With DFT (PBE), we obtain for HfN3NbTi (I4mm, #107) (+3% (110) biaxial strain) a density of states N(E) averaged over approximately EF ± 0.2 eV of 0.359 states/eV per atom, an E_strained − E_unstrained of 33.01 meV atom⁻¹ and a half-trace of the in-plane stress tensor (compression negative) of 14.96 GPa.
With GFN1-xTB (tight binding), we obtain for zinc-blende indium(III) nitride an average volume per atom of 17 A^3/atom. When InN (P63mc) is measured, the volume is 15.39 Å³/atom (diffraction).
Calculations on chromium diiodide (CrI2) (P21, #4) (+1.5% (010) biaxial strain) with PBE+D3(BJ) yield a net magnetization of 0.0 Bohr magnetons per atom.
With rev-vdW-DF2, we obtain for WMoSe2Te2 (P3m1) (+0.8% uniaxial strain along [1-100]) a cell parameter a of 3.437 Å, a lattice parameter c of 27.08 Å, a theoretical density of 8.345 g/cm3, an average nearest-neighbor distance ⟨dNN⟩ of 2.614 Å, a shortest Mo–neighbor distance in the first coordination shell of 2.555 Å and a longest Mo bond length in the first coordination shell of 2.727 Å.
With DFT (PBE), we obtain for Na2O4VZn (P-6m2, #187) an average volume per atom of 13 A^3/atom.
With DFT (PBE), we obtain for Co3NV (Pm-3m, #221) a largest on-site spin moment of 1.349 μB.
Calculations on MoSSe (P63mc, #186) with DFT-LDA yield a lowest zone-center optical phonon frequency (negative if imaginary) of 32.53 cm^-1.
Calculations on a two-dimensional (2D) nanosheet of Cl2YZr (biaxial in-plane strain ε = +1.2%) with DFT (PBE) yield a density of states N(E) averaged over approximately EF ± 0.2 eV of 0.900 states/eV per atom, an E_strained − E_unstrained of 2.489 meV atom⁻¹ and an average in-plane stress σ2D (+ tensile, − compressive) of 1.201 N/m.
With DFT (PBE), we obtain for Co7Pd3 (P3m1, #156) a density of states N(E) averaged over approximately EF ± 0.2 eV of 0.941 states/eV per atom, a spin polarization near the Fermi level of -67.45 % and a largest on-site spin moment of 1.900 μB.
With revPBE+D3(BJ), we obtain for Ca2AgSn (Amm2) (remark: doubtful: it includes the strain energy of another functional's geometry) a heat of formation of -0.5 eV atom⁻¹.
Calculations on InAlN2 (R-3m) with PET-MAD-S 1.6+D3(BJ) (machine-learned potential) (remark: without LO-TO splitting) yield a maximum zone-center phonon frequency (no LO-TO splitting) of 664 cm^-1.
With r2SCAN+D3(BJ), we obtain for BPS4 (I222) (+2.4% biaxial strain in the (001) plane) an average volume per atom of 22 A^3/atom. In the lab, unstrained BPS4 (I222) shows a volume of 22.15 Å³/atom (diffraction).
With DFT-LDA, we obtain for ordered Ge0.75Si0.25 (P-6m2, #187) (uniaxial strain ∥ [0001]: +3%, transverse dimensions constant) (remark: without LO-TO splitting) a maximum zone-center phonon frequency (no LO-TO splitting) of 384 cm^-1.
Calculations on NZr2 (P42/mnm, #136) with DFT (PBEsol) yield a density of states N(E) averaged over approximately EF ± 0.2 eV of 0.513 states/eV per atom.
Calculations on CHf2Si (Pmmn, #59) (under 3 GPa) with r2SCAN+SOC yield a computed energy band gap of 0.0 eV.
Calculations on Pb2P2S7 (C2) (+1% uniaxial strain along [001], other dimensions held) with mBJ yield a mh* (harmonic average over directions) of 1.504 m0.